When Bi2Te2S (R-3m) is measured, the volume is 32.48 Å³/atom (diffraction). When Bi2Te2S [Pnma] is calculated with r²SCAN+rVV10, the volume is 31.2 Å³ per atom.
We ran r2SCAN on Ti3Co5 [Cmmm, no. 65] and found that its formation energy is -0.28 eV per atom.